At the r2SCAN meta-GGA level, K2TlTaSe4 (I-42m, tetragonal) shows a unit-cell edge length a of 8.038 angstrom, a c-axis length of 7.971 angstrom, a density of 5.026 g cm⁻³, an average nearest-neighbor distance of 2.732 angstrom, a minimum distance from Se to its nearest neighbors of 2.407 angstrom and a maximum first-shell Se–neighbour separation r_max of 2.407 angstrom.

At the DFT (PBEsol) level, Co4Pt5 (I4/mmm, tetragonal) shows a unit-cell edge length a of 8.055 angstrom, a c-axis length of 3.671 angstrom, a density of 16.89 g cm⁻³ and an average nearest-neighbor distance of 2.585 angstrom.

At the r2SCAN meta-GGA level, LaGaAl (C2/m, monoclinic) shows a unit-cell edge length a of 10.93 angstrom, a b lattice parameter of 4.378 angstrom, a c-axis length of 7.332 angstrom, a density of 5.582 g cm⁻³, an average nearest-neighbor distance of 2.775 angstrom and a conventional-cell β of 126.9 deg.

At the HSE06 hybrid DFT level, Na2CaHfTe4 (P2/m, monoclinic) (8 GPa) shows a unit-cell edge length a of 7.232 angstrom, a b lattice parameter of 4.102 angstrom, a c-axis length of 7.295 angstrom, a density of 6.263 g cm⁻³, an average nearest-neighbor distance of 2.896 angstrom and a minimum distance from Hf to its nearest neighbors of 2.830 angstrom.

At the DFT (PBEsol) level, RuIr2 (P-3m1) shows a unit-cell edge length a of 2.694 angstrom, a c-axis length of 6.604 angstrom, a density of 19.43 g cm⁻³ and an average nearest-neighbor distance of 2.668 angstrom.

At the r2SCAN meta-GGA level, Cs2CaCd2Se4 (C2/m, monoclinic) (-3% (010) biaxial strain) shows a unit-cell edge length a of 16.07 angstrom, a b lattice parameter of 4.475 angstrom, a c-axis length of 8.203 angstrom, a density of 5.011 g cm⁻³, an average nearest-neighbor distance of 2.883 angstrom and a minimum distance from Cd to its nearest neighbors of 2.568 angstrom.

According to r2SCAN meta-GGA, BiInS3 (P2_1/m, monoclinic) has a unit-cell edge length a of 6.606 angstrom, a b lattice parameter of 3.899 angstrom, a c-axis length of 10.01 angstrom, a density of 5.410 g cm⁻³, an average nearest-neighbor distance of 2.646 angstrom and a conventional-cell β of 90.33 deg.

According to r2SCAN meta-GGA, Mo2P3 (P-6m2, hexagonal) (+2.25% (0001) biaxial strain) has a unit-cell edge length a of 3.386 angstrom, a c-axis length of 8.104 angstrom, a density of 5.879 g cm⁻³, an average nearest-neighbor distance of 2.336 angstrom, a minimum distance from Mo to its nearest neighbors of 2.420 angstrom and a maximum first-shell Mo–neighbour separation r_max of 2.486 angstrom.

At the r2SCAN meta-GGA level, ordered ZnS0.5Se0.5 (R3m, rhombohedral) (+1% (0001) biaxial strain) shows a unit-cell edge length a of 3.946 angstrom, a c-axis length of 19.04 angstrom, a density of 4.692 g cm⁻³, an average nearest-neighbor distance of 2.370 angstrom, a minimum distance from S to its nearest neighbors of 2.331 angstrom and a maximum first-shell S–neighbour separation r_max of 2.383 angstrom.

At the r2SCAN meta-GGA level, Fr2Se3 (Cmc21) shows a unit-cell edge length a of 8.134 angstrom, a b lattice parameter of 11.91 angstrom, a c-axis length of 8.500 angstrom, a density of 5.508 g cm⁻³, an average nearest-neighbor distance of 2.899 angstrom and an average Se nearest-neighbor distance of 2.380 angstrom.

According to r2SCAN meta-GGA, ScHfNi2 (Cmmm, orthorhombic) has a unit-cell edge length a of 6.300 angstrom, a b lattice parameter of 6.347 angstrom, a c-axis length of 3.137 angstrom, a density of 9.023 g cm⁻³, an average nearest-neighbor distance of 2.731 angstrom and a mean separation ⟨d⟩ between hafnium and its 14 closest neighbors of 2.912 angstrom.

According to r2SCAN+D3(BJ), C4N6 (Cmce) (at 4 GPa) has a unit-cell edge length a of 5.844 angstrom, a b lattice parameter of 8.332 angstrom, a c-axis length of 9.245 angstrom, a density of 1.949 g cm⁻³, an average nearest-neighbor distance of 1.247 angstrom and a minimum distance from C to its nearest neighbors of 1.148 angstrom. Experimentally, C4N6 (Cmce) has a = 6.675, b = 9.034, c = 9.428 Å (150 K, diffraction, on the paper's own axes).

According to r2SCAN meta-GGA, B7N4P3 (I-4m2) has a unit-cell edge length a of 2.851 angstrom, a c-axis length of 28.05 angstrom, a density of 3.271 g cm⁻³, an average nearest-neighbor distance of 1.730 angstrom, a minimum distance from N to its nearest neighbors of 1.659 angstrom and a maximum first-shell N–neighbour separation r_max of 1.669 angstrom.

According to r2SCAN meta-GGA, Ti2RhSi2 (P4/mbm, tetragonal) has a unit-cell edge length a of 6.108 angstrom, a c-axis length of 3.891 angstrom, a density of 5.829 g cm⁻³ and an average nearest-neighbor distance of 2.457 angstrom.

According to HSE06 hybrid DFT, LaGaSe2 (P2_1, monoclinic) (+1% (001) biaxial strain) has a unit-cell edge length a of 4.185 angstrom, a b lattice parameter of 6.975 angstrom, a c-axis length of 7.245 angstrom, a density of 5.985 g cm⁻³, an average nearest-neighbor distance of 2.693 angstrom and a minimum distance from Ga to its nearest neighbors of 2.500 angstrom.

According to r2SCAN meta-GGA, V2MoO8 (Cmm2) has a unit-cell edge length a of 3.641 angstrom, a b lattice parameter of 19.15 angstrom, a c-axis length of 4.145 angstrom, a density of 3.745 g cm⁻³, an average nearest-neighbor distance of 1.719 angstrom and a minimum distance from V to its nearest neighbors of 1.580 angstrom. Experimentally, V2MoO8 (Cmm2) has a = 3.62, b = 19.4, c = 4.13 Å (diffraction, on the paper's own axes).

According to HSE06 hybrid DFT, LiSr2AgO4 (P4/mmm, tetragonal) (uniaxially strained by +1.5% along [001]) has a unit-cell edge length a of 5.692 angstrom, a c-axis length of 3.451 angstrom, a density of 5.258 g cm⁻³, an average nearest-neighbor distance of 2.160 angstrom, a minimum distance from Li to its nearest neighbors of 2.036 angstrom and a maximum first-shell Li–neighbour separation r_max of 2.036 angstrom.

According to r2SCAN meta-GGA, ordered CdS0.5Se0.5 (Pmn2_1, orthorhombic) has a unit-cell edge length a of 4.246 angstrom, a b lattice parameter of 8.503 angstrom, a c-axis length of 5.994 angstrom, a density of 5.155 g cm⁻³ and an average nearest-neighbor distance of 2.572 angstrom.

At the r2SCAN meta-GGA level, CuSi2P3 (Imm2) (-1% biaxial strain in the (100) plane) shows a unit-cell edge length a of 3.702 angstrom, a b lattice parameter of 10.91 angstrom, a c-axis length of 5.217 angstrom, a density of 3.351 g cm⁻³, an average nearest-neighbor distance of 2.221 angstrom and a minimum distance from Cu to its nearest neighbors of 2.245 angstrom.

According to HSE06 hybrid DFT, BaZrF6 (Cmme) (+1.5% biaxial strain in the (001) plane) has a unit-cell edge length a of 7.785 angstrom, a b lattice parameter of 11.55 angstrom, a c-axis length of 5.457 angstrom, a density of 4.636 g cm⁻³, an average nearest-neighbor distance of 2.160 angstrom and a minimum distance from Zr to its nearest neighbors of 2.026 angstrom. When BaZrF6 (Cmme) is measured, a = 7.681, b = 11.357, c = 5.511 Å (293 K, diffraction, on the paper's own axes).

At the r2SCAN meta-GGA level, SrMgZn2F8 (Cmmm, orthorhombic) (+0.8% (001) biaxial strain) shows a unit-cell edge length a of 6.746 angstrom, a b lattice parameter of 7.088 angstrom, a c-axis length of 6.607 angstrom, a density of 4.149 g cm⁻³, an average nearest-neighbor distance of 2.055 angstrom and a minimum distance from Zn to its nearest neighbors of 1.980 angstrom.

According to HSE06 hybrid DFT, Cs4RbCuO2Te (P4/mmm, tetragonal) has a unit-cell edge length a of 5.986 angstrom, a c-axis length of 9.306 angstrom, a density of 4.184 g cm⁻³, an average nearest-neighbor distance of 2.690 angstrom, a minimum distance from Cu to its nearest neighbors of 1.799 angstrom and a maximum first-shell Cu–neighbour separation r_max of 1.799 angstrom.

At the r2SCAN meta-GGA level, Na2ZnSnTe4 (I-4, tetragonal) shows a unit-cell edge length a of 7.216 angstrom, a c-axis length of 11.04 angstrom, a density of 4.280 g cm⁻³ and an average nearest-neighbor distance of 2.777 angstrom.

At the DFT (PBEsol) level, Nb2WPt (Immm, orthorhombic) shows a unit-cell edge length a of 4.534 angstrom, a b lattice parameter of 4.537 angstrom, a c-axis length of 6.408 angstrom, a density of 14.23 g cm⁻³, an average nearest-neighbor distance of 2.776 angstrom and a mean separation ⟨d⟩ between tungsten and its 8 closest neighbors of 2.776 angstrom.